Calculated properties

Formula & Space group & Theory & Remark & Result & expt. \\
\hline
TeMoO6 & P4mm & DFT (PBEsol) & - & mass density 4.855 g/cm^3; mean nearest-neighbour (NN) spacing 1.850 Å; a 5.331 Å; lattice parameter c 3.847 Å & - \\
SnHg3Se2Te2 & C2/m & DFT (PBEsol) & - & mass density 9.130 g/cm^3; mean nearest-neighbour (NN) spacing 2.834 Å; a 13.87 Å; b-axis length 4.202 Å; lattice parameter c 7.197 Å; β angle of the conventional unit cell 100.6 degrees & - \\
NaLiTaO$_2$ & No. 8 & DFT (PBE) & - & mass density 6.279 g/cm^3; mean nearest-neighbour (NN) spacing 2.128 Å; a 5.053 Å; b-axis length 2.924 Å; lattice parameter c 8.695 Å; β angle of the conventional unit cell 90.12 degrees & - \\
chalcopyrite CuInTe$_2$ & - & DFT (r2SCAN) & - & mass density 5.937 g/cm^3; mean nearest-neighbour (NN) spacing 2.645 Å; a 6.233 Å; lattice parameter c 12.48 Å; average distance from the Te site to its 4 nearest neighbors 2.706 Å & density 6.1 g/cm³ (chalcopyrite), a = 6.167, c = 12.34 Å (diffraction) \\
Sc2BiAlO6 & P-6m2 & DFT (r2SCAN) & - & mass density 5.411 g/cm^3; mean nearest-neighbour (NN) spacing 2.039 Å; a 3.555 Å; lattice parameter c 11.83 Å; average distance from the Bi site to its 3 nearest neighbors 2.053 Å & - \\
Au$_2$In$_3$Sb & No. 160 & DFT (PBEsol) & - & mass density 9.948 g/cm^3; mean nearest-neighbour (NN) spacing 2.830 Å; a 4.649 Å; lattice parameter c 23.01 Å; average distance from the Sb site to its 4 nearest neighbors 2.866 Å & - \\
MgZnHf$_2$O$_6$ & No. 146 & DFT (PBEsol) & - & mass density 7.917 g/cm^3; mean nearest-neighbour (NN) spacing 2.028 Å; a 5.302 Å; lattice parameter c 14.02 Å; average distance from the Hf site to its 6 nearest neighbors 2.083 Å & - \\
PbMoO$_2$S & No. 123 & DFT (PBEsol) & - & mass density 7.959 g/cm^3; mean nearest-neighbour (NN) spacing 2.235 Å; a 3.954 Å; lattice parameter c 4.900 Å; average distance from the Pb site to its 12 nearest neighbors 3.031 Å & - \\
Ge$_3$N$_4$ & No. 159 & DFT (LDA) & - & mass density 5.317 g/cm^3; mean nearest-neighbour (NN) spacing 1.823 Å; a 8.176 Å; lattice parameter c 5.911 Å; average distance from the Ge site to its 4 nearest neighbors 1.830 Å & density 5.25 g/cm³ (α), a = 8.196, c = 5.93 Å (α) \\
PbC$_6$ & No. 191 & DFT (PBE) & - & mass density 3.850 g/cm^3; mean nearest-neighbour (NN) spacing 1.800 Å; a 4.249 Å; lattice parameter c 7.706 Å; average distance from the Pb site to its 18 nearest neighbors 4.153 Å & - \\
Cr$_2$AlGaO$_6$ & No. 146 & DFT (PBEsol) & not the ground state & mass density 5.250 g/cm^3; mean nearest-neighbour (NN) spacing 1.911 Å; a 4.941 Å; lattice parameter c 13.31 Å; average distance from the Cr site to its 6 nearest neighbors 1.983 Å & - \\
MgSnTa$_2$O$_8$ & No. 38 & DFT (PBE) & - & mass density 6.194 g/cm^3; mean nearest-neighbour (NN) spacing 1.933 Å; a 6.361 Å; b-axis length 5.684 Å; lattice parameter c 9.385 Å; average distance from the Ta site to its 6 nearest neighbors 2.028 Å & - \\